PBE run on ZrTiSi4 [F222], neutral vacancy on the Si sublattice (V_Si) (next to 9 Si, 2 Ti and 3 Zr), 36-atom supercell, referenced to the pure elements finished: E_form = 2.31 eV
PBE run on RuNiGeSi [P21], Au atom occupying a Ru lattice site (Au_Ru), with 25% gold finished: theoretical gap between the highest occupied and lowest unoccupied levels = 0.000 eV
PBE run on GeSiN2O [Cc] finished: m_e* = 0.44 mₑ
MACE-MPA-0 (machine-learned potential) run on TiVCo2Si2 [P21/m] finished: lowest optical phonon frequency at Γ (imaginary shown as negative) = 118.0 cm^-1
LDA run on BaCa3Zn2N4 [Amm2] finished: formation energy per atom = -0.83 eV/atom
AM05 run on ilmenite-type ZnGeO3 [R-3], neutral Zn on the Ge site (Zn_Ge), 40-atom host supercell (remark: doubtful: a missing or small moment may come from starting with too little spin, or none) finished: total magnetic moment per cell = 0.000 μ_B, max. atomic spin moment m_s = 0.000 μ_B
revPBE run on MgF2 [Pa-3], O atom occupying a F lattice site (O_F), 1 out of 16 finished: theoretical largest energy gap near the Fermi level = 4.684 eV, theoretical gap between the highest occupied and lowest unoccupied levels = 1.691 eV; vs measured: undoped MgF2 (P42/mnm): band gap 12.2 eV
PBEsol run on IrCuAl2 [Cmme], biaxially strained by +1.2% in the ordered crystal's own (010) plane finished: a = 5.127 Å, lattice parameter b = 7.990 Å, c-axis lattice parameter = 5.263 Å; vs measured: IrCuAl2 (Cmme): a = 5.065 Å (X-ray powder diffraction, on the paper's own axes)
r2SCAN run on Ga2SeS, neutral Se vacancy in a sheet, 36-atom cell finished: separation of the outermost nuclei along the surface normal = 4.908 Å, mean radial shift ⟨Δr⟩ of the defect's first neighbours (negative if inward) = -0.277 Å, maximum host-atom displacement Δr_max = 0.339 Å
MACE-MPA-0 (machine-learned potential) run on open-framework Si (Si24) [Cmcm] finished: cell volume per atom = 21.7 Å³ per atom; vs measured: Si (Fd-3m): volume 20.02 Å³/atom (diffraction)
RPBE run on Al4SiO8 [C2/m], (001) surface, 14.8 Å film (remark: doubtful: it includes the strain energy of another functional's geometry) finished: surface energy = 1.38 J/m²
PBEsol run on ZrSi3O8 [Cmmm], (010) slab, 9.5 Å thin film finished: ionization potential = 6.68 eV
HSE06 run on NaI [Fm-3m], (110) slab, 11.3 Å thin film finished: ionization potential = 6.25 eV; vs measured: NaI (Fm-3m): ionisation energy 7.3 eV (photoemission threshold)
HSE06 run on PdPtBrCl3, 2D sheet finished: ionization potential = 7.18 eV
PBE run on chalcopyrite CdSnP2 [I-42d] (remark: doubtful: the gap is so narrow that the bands may be inverted) finished: reciprocal of the direction-averaged inverse hole effective mass = 0.067 mₑ
PET-MAD-S 1.6+D3(BJ) (machine-learned potential) run on Ga2AlBP4 [Cm] finished: formation energy per atom = -0.42 eV/atom